formula & symmetry & system & theory & remark & result & expt. \\
\hline
CuInSn2O6 & R3 & -1% uniaxial strain along [11-20] & OFR2 & - & calculated band gap 0.00 eV & - \\
ScPdAs2 & P4/nmm & - & HSE06 & - & formation energy per atom -0.89 eV/atom & - \\
Cr3Ru & Cmcm & - & r2SCAN & doubtful & DOS within ~0.2 eV of EF 0.672 states/eV per atom; spin polarisation of the electronic states near the Fermi level 65.43 %; maximum spin magnetic moment on a single atom 2.124 Bohr magnetons & - \\
NbRuIrCu & Pmmm & +2.4% biaxial strain in the (001) plane & vdW-DF & - & calculated band gap 0.00 eV & - \\
CsMg3ZnPAs2 & Pmm2 & -1.5% biaxial strain in the (010) plane, other dimensions held & LDA & - & electron effective mass m* 0.25 m0 & - \\
K2NiPbO4 & P2/m & spins alternating (001) planes & r2SCAN & - & cell parameter a 5.559 Å; b-axis length 3.326 Å; unit-cell parameter c 6.308 Å; volumetric mass density 6.070 g/cm3; average nearest-neighbor distance 2.264 Å & - \\
CsGaCl3 & Fm-3m & - & r2SCAN+D3(BJ) & doubtful: it includes the strain energy of another functional's geometry & formation energy per atom -1.71 eV/atom & - \\
BaOsFeO6 & P-31m & - & PBEsol & - & cell parameter a 5.150 Å; unit-cell parameter c 11.16 Å; volumetric mass density 6.210 g/cm3; average nearest-neighbor distance 1.976 Å & - \\
In3B2NAs4 & Imm2 & - & r2SCAN & - & DOS within ~0.2 eV of EF 0.157 states/eV per atom & - \\
V12Cu3Ni & I4/mmm & on the lattice of Ti12Cu3Ni & HSE12s & - & DOS within ~0.4 eV of EF 1.003 states/eV per atom & - \\
Sr3WSe6 & C2/m & - & LAK & - & optical transition energy (median) 1.285 eV & - \\
C7H5N3O6 & P-1 & - & TASK & - & calculated direct band gap 3.421 eV & - \\
Mg2TiVIr2Zn2 & P-4m2 & - & r2SCAN+SOC & - & atomic volume 14.7 Å^3/atom & - \\
iron monoboride & Pnma & spins up-down-up-down & PBEsol & - & maximum spin magnetic moment on a single atom 0.970 Bohr magnetons; ΔE vs. the FM-start solution 59.41 meV per Fe atom; DOS within ~0.4 eV of EF 0.934 states/eV per atom & FeB (Pnma): ordered moment = 1.1 μB (for Fe, 4 K, magnetisation) \\
HgIn2PbI3Cl & P1 & Cm order with 37% unlike pairs & MACE-MPA-0 (machine-learned potential) & - & total energy minus that of the Cm configuration in which 42% of pairs are unlike -3.599 meV per atom & - \\
Pd5CuCd4 & P4/mmm & +4.5% uniaxial strain along [110] & SOGGA & - & DOS within ~0.2 eV of EF 0.343 states/eV per atom & - \\
CaBi2O4 & Fd-3m & - & AM05 & - & atomic volume 17.4 Å^3/atom & - \\
Cd3Be2S5 & Imm2 & on the lattice of Cd3Be2Se5 & PET-OMat-S (machine-learned potential) & - & bulk modulus 30 GPa & - \\
WAlO4 & C2/m & +3% biaxial strain in the (100) plane, other dimensions held & DD-r2SCANH & - & calculated band gap 2.56 eV & - \\
SrScPt2Ga2 & P-3m1 & - & SevenNet-l3i5 (machine-learned potential) & - & Hill shear modulus 14.78 GPa; modulus of elasticity (Hill average) 41.85 GPa; C11 130.6 GPa; C12 108.0 GPa; C13 55.86 GPa; C33 89.42 GPa & - \\
Ti3Co2Cu & P-3m1 & - & LAK & doubtful & calculated band gap 0.00 eV & - \\
ZnMoF6 & R-3 & - & PBEsol & - & atomic volume 13.3 Å^3/atom & - \\
ZrPtSi & Pnma & +3.6% uniaxial strain along [100] & MACE-MPA-0 (machine-learned potential) & - & atomic volume 16.8 Å^3/atom & unstrained ZrPtSi (Pnma): volume = 16.17 Å³/atom (295 K, diffraction) \\
Na4CdAs2 & R-3m & - & PBEsol & - & atomic volume 28.0 Å^3/atom & - \\
C6H8Bi8S8 & C2/m & at 3 GPa & r2SCAN+D3(BJ) & doubtful: the cells may differ in a second way, such as a distortion that only some of them made, so their differences needn't come from the stated change & DOS within ~0.4 eV of EF 0.230 states/eV per atom & - \\
Hg2Cd2S3Te & Cm & on the lattice of Hg2Zn2S3Te & HSE06 & doubtful: the cells may differ in a second way, such as a distortion that only some of them made, so their differences needn't come from the stated change & energy at which optical absorption first reaches 10 per micrometre 2.467 eV; R(589 nm) 23.85 %; 589 nm refractive index 2.866; Im(ñ) at 589 nm 0.329; 193 nm refractive index 2.480; Im(ñ) at 193 nm 1.783 & - \\
Ca2In & Cmcm & at 1.5 GPa & PBEsol+D3(BJ) & doubtful & DOS within ~0.2 eV of EF 0.738 states/eV per atom & - \\
IrNi3Ag6Al2 & P3m1 & - & PBEsol & - & DOS within ~0.4 eV of EF 0.614 states/eV per atom & - \\
MoSi4C5 & R3m & +0.5% biaxial strain in the (0001) plane & r2SCAN & - & DOS within ~0.2 eV of EF 0.127 states/eV per atom; strain energy Es 0.920 meV per atom; mean biaxial stress (tension positive) 2.827 GPa & - \\
Ti5Nb & Amm2 & - & SevenNet-0 (machine-learned potential) & doubtful & min. optical phonon freq. at Γ (imag. as negative) 49.88 cm⁻¹ & - \\
CrTiH5 & Immm & - & RPA@PBEsol & doubtful: it includes the strain energy of another functional's geometry & formation energy per atom 0.22 eV/atom & - \\
Sn2ZrPbO6 & P4mm & at 2.5 GPa & r2SCAN & - & electron effective mass m* 0.35 m0 & - \\